DFT results

trigonal Ga$_2$InO$_6$Sc (P$\bar{3}$m1, No. 164), +2% biaxial strain in the (0001) plane | DFT (PBEsol) | computed energy band gap 1.93 eV
orthorhombic Na$_2$NiO$_2$ (Cmc2$_1$, No. 36) | DFT (r2SCAN) | computed energy band gap 1.33 eV
cubic GeO$_4$Ti (F$\bar{4}$3m, No. 216), at 4.5 GPa | B3PW91 | computed energy band gap 6.53 eV
Ti3TaSi8 (Cm) | r²SCAN+SOC | computed energy band gap 0.00 eV
orthorhombic AgAuS (Cmcm, No. 63), +0.75% biaxial strain in the (001) plane | DFT (PBEsol) | computed energy band gap 0.39 eV
orthorhombic Co$_2$Fe$_3$Pt (Cmmm, No. 65) | rSCAN | computed energy band gap 0.00 eV
ScGaAlN3 (Imm2) | DFT (r2SCAN) | computed energy band gap 2.09 eV
tetragonal GaSi (I$\bar{4}$m2, No. 119) | LDA (VWN) | computed energy band gap 0.00 eV
orthorhombic Al$_2$As$_2$Ga$_2$PSb (Aem2, No. 39), -3% biaxial strain in the (010) plane | hybrid DFT (HSE06) | computed energy band gap 1.10 eV
Cd2SeTe (R3m), -2% biaxial strain in the (0001) plane | DFT (PBE) (remark: doubtful: the gap is so narrow that the bands may be crossed or inverted) | computed energy band gap 0.11 eV
hexagonal BN (boron nitride) (P$\bar{6}$m2, No. 187), at 8 GPa | GFN1-xTB (tight binding) | computed energy band gap 3.65 eV [lab value: BN (P-6m2) at ambient pressure: optical gap 6.04 eV (deep-UV cryogenic micro-photoluminescence of the exciton)]
SnO, sheet | DFT (PBE) | computed energy band gap 3.03 eV
tetragonal O$_5$WZr (I4mm, No. 107) | HSE06@PBE | computed energy band gap 3.20 eV
CdS$_4$Sc$_2$ thiospinel | DFT (PBE) | computed energy band gap 0.95 eV [lab value: optical gap 2.3 eV (spinel, optical absorption)]
4H-carborundum, at 6 GPa | GW (G0W0 from PBE) | computed energy band gap 3.09 eV [lab value: SiC (4H, P63mc) at ambient pressure: band gap 3.1 eV (298 K)]
trigonal AgAlS$_2$ (silver thioaluminate) (P3m1, No. 156), -1% uniaxial strain along [1-100] | AM05 | computed energy band gap 1.79 eV [lab value: AgAlS2 (I-42d): band gap 3.19 eV (the energy of the direct band-edge exciton, at 300 K, by thermoreflectance spectroscopy, on a single crystal)]
rhombohedral CoNi$_3$Si$_8$ (R$\bar{3}$m, No. 166) | SCAN | computed energy band gap 0.00 eV
zinc-blende gallium bismide, at 4 GPa | rSCAN | computed energy band gap 0.00 eV
tetragonal Br$_3$Cl$_3$Cs$_2$Pb$_2$ (P$\bar{4}$m2, No. 115), at 1 GPa | DFT (PBEsol) | computed energy band gap 1.44 eV [lab value: CsPbBr1.5Cl1.5 (alloy, Pnma) at ambient pressure: band gap 2.72 eV]
tetragonal ZrSiS (zirconium silicon sulfide) (P4/nmm, No. 129), at 6 GPa | DFT (PBEsol) | computed energy band gap 0.00 eV [lab value: ZrSiS (tetragonal layered, P4/nmm) at ambient pressure: band gap 0 eV (metallic, no gap)]
TiSnO4 (F-43m) | DFT (PBEsol) | computed energy band gap 3.89 eV
HfZr2TiO8 (C222), -1% biaxial strain in the (001) plane | GW (G0W0 from PBE) | computed energy band gap 4.77 eV
beta-lutetium orthoborate | DFT-LDA | computed energy band gap 4.93 eV
orthorhombic Co$_2$O$_4$Ru (Imma, No. 74) | DFT (PBEsol) | computed energy band gap 0.00 eV